DFT results

crystal; symmetry; case; method; result; observed
Ba2BiTaO6; Pmm2; -; DFT-PBEsol; calculated band gap 1.76 eV; Ba2BiTaO6 (R-3): band gap = 3.2 eV (film, 40 nm, optical absorption)
B2Al3As4Sb; Imm2; -; TASK; calculated smallest direct gap 0.661 eV; -
AgPd3Sc2; P4mm; -; SevenNet-0 (machine-learned potential); formation energy -0.77 eV per atom; -
In2Ga3Al3As8; P3m1; P3m1 order with 20% unlike pairs; MGGAC; calculated band gap 1.56 eV; -